4H-ZnS in P63mc (-1.6% biaxial strain in the (0001) plane) was studied in PET-OMat-S+D3(BJ) (machine-learned potential), where its volume per atom equals 19 Å³/atom. Experimentally, unstrained ZnS (4-layer polytype, P63mc) has a volume of 19.81 Å³/atom (diffraction).

FePtNi6 in Pmm2 was studied in revPBE, where its electronic DOS in a window of about ±0.2 eV centered on the Fermi energy equals 1.238 states/eV per atom, its spin polarization near E_F equals -70.28 % and its maximum spin magnetic moment on a single atom equals 2.921 Bohr magnetons.

Cs3Bi in Fm-3m was studied in PET-OMat-S (machine-learned potential), where its c11 equals 7.69 GPa, its c12 equals 8.05 GPa and its c44 equals 6.59 GPa.

Within SevenNet-l3i5 (machine-learned potential), TiMoN2 in P3m1 is found to have a lowest zone-center optical phonon frequency (negative if imaginary) of 85.59 cm^-1.

FeNbTe3 in P21/m (FM) was studied in PBE+D3(BJ), where its magnetic moment per atom equals 0.4 Bohr magnetons per atom.

Within PBEsol, ordered In0.5Ga0.5As in Pm is found to have a ΔH_f of -0.2 eV/atom.

Within PBE, a two-dimensional crystal of PtSe2 is found to have a CBM depth below vacuum of 4.4 eV.

Within HSE06@PBE, ordered W0.5Mo0.5Se2 in C2/m (uniaxial strain ∥ [010]: -1.5%) is found to have a calculated minimum direct band gap of 1.624 eV. When unstrained W0.5Mo0.5Se2 (alloy, P63/mmc) is measured, the smallest direct gap is 1.6 eV (80 K, reflectance).

Within r2SCAN, CoZnO2 in P3m1 (remark: not the ground state) is found to have a maximum spin magnetic moment on a single atom of 2.631 Bohr magnetons.

Within LDA, LaY5O9 in Cm (biaxially strained by -0.8% in the (001) plane) (remark: doubtful) is found to have a hole effective mass m_h* harmonically averaged over directions of 3.203 m_0.

Within PBEsol, SrPbHf2O6 in P4/mmm (remark: doubtful) is found to have a hole effective mass m_h* harmonically averaged over directions of 1.537 m_0.

Within PBEsol, PbFe2HfO6 in R3 is found to have a theoretical density of 8.429 g/cc, a mean distance to the closest neighbouring atom of 2.006 Å, a length of lattice vector a of 5.368 Å and a c of 14.05 Å.